As measured, ZrPt3 (Pm-3m) has a volume of 15.88 Å³/atom (diffraction). We ran r²SCAN on L12 ZrPt3 (Pm-3m) and found that its mean atomic volume is 16 Å³/atom. When Zr5Mo (C2/m) (+1.2% biaxial strain in the (001) plane) is calculated with SG4, the near-Fermi-level density of states (DOS, window half-width ≈ 0.2 eV) is 1.370 states/eV per atom. We ran r²SCAN on CaLiIn5 (P4/mmm) and found that its mean atomic volume is 25 Å³/atom. We ran HSE06 on Hf4RhIn (No. 123) and found that its minimum optical phonon frequency ω_min at the Γ point (imaginary modes negative) is 52.14 1/cm. We ran SCAN+rVV10 on Ti3S5Se (No. 8) and found that its near-Fermi-level density of states (DOS, window half-width ≈ 0.2 eV) is 0.088 states/eV per atom. We ran TASK on Zn6S5Se (Pmm2) and found that its theoretical direct gap Eg,dir is 3.490 eV. We ran PET-MAD-S 1.6+D3(BJ) (machine-learned potential) on C2HgN2Se2 (No. 14) and found that its mean atomic volume is 21 Å³/atom. We ran r²SCAN on Sr2BiSbO6 (R-3) (remark: doubtful: the cell and its end members may not have kept one structure) and found that its mixing enthalpy with respect to R-3 SrBiO3 and R-3 SrSbO3 is -144.8 meV atom⁻¹. When In2AlP2As (No. 156) (-0.5% biaxial strain parallel to (0001)) is calculated with RS-DDH, the theoretical bandgap energy is 1.6 eV. We ran r²SCAN+D3(BJ)-ATM on Ta10MoW (No. 12) (-0.75% biaxial strain parallel to (001)) and found that its near-Fermi-level density of states (DOS, window half-width ≈ 0.4 eV) is 1.071 states/eV per atom. When ZrV2S4Se2 (P-3m1) (-2.25% biaxial strain in the (0001) plane, other dimensions held) is calculated with rVV10 (remark: without LO-TO splitting), the maximum zone-center phonon frequency (no LO-TO splitting) is 376 1/cm. We ran PBEsol on Ni2InSb (No. 187) and found that its ΔHf is -0.2 eV atom⁻¹. When HfTiN2O (I4mm) is calculated with PBEsol, the bulk modulus K is 168 GPa. When Rb2Sc2F4BrCl3 (No. 107) is calculated with PBEsol, the bulk modulus K is 43 GPa. We ran PET-MAD-S 1.6 (machine-learned potential) on In3B4P4As3 (No. 160) (remark: without LO-TO splitting) and found that its maximum zone-center phonon frequency (no LO-TO splitting) is 819 1/cm. We ran r²SCAN on Ca2RhAgN (No. 123) and found that its a is 5.028 Å, its lattice constant c is 3.788 Å, its mass density is 5.288 g/cm^3 and its mean NN distance is 2.393 Å. When Pb2SeTe (No. 25) (uniaxial strain ∥ [010]: +1.6%) is calculated with HSE06, the a is 4.474 Å, the unit-cell parameter b is 6.459 Å, the lattice constant c is 4.573 Å, the mass density is 7.803 g/cm^3, the mean NN distance is 3.059 Å and the shortest Pb nearest-neighbour distance is 2.962 Å. When Pt4CuAgGa2 (Cmmm) is calculated with PET-OMat-S (machine-learned potential), the bulk modulus K is 177 GPa. When Zr5Te (No. 12) is calculated with PBEsol, the ΔHf is -0.3 eV atom⁻¹. When Au2C (No. 194) is calculated with PBEsol (remark: without LO-TO splitting), the maximum zone-center phonon frequency (no LO-TO splitting) is 266 1/cm. When Bi2S2Se (No. 166) is calculated with LDA, the me* is 0.17 m_0. When ThCr2Si2-type BaRh2As2 is calculated with PBEsol+DMFT, the highest long-lived on-site d-electron moment in the paramagnetic (PM) phase is 0.088 Bohr magnetons, the max. d-shell μ_inst is 1.211 Bohr magnetons and the quasiparticle mass enhancement is 1.077. When C49 titanium disilicide (No. 63) is calculated with HSE06 (remark: without LO-TO splitting), the maximum zone-center phonon frequency (no LO-TO splitting) is 476 1/cm. When Au2SiSe3 (No. 44) is calculated with LDA, the theoretical bandgap energy is 0.0 eV.